Simulation summary

## Ti2Co (I4/mmm)
HISS results
volume: 15 Å³ per atom
measured: Ti2Co (Fd-3m): volume 12.70 Å³/atom (diffraction)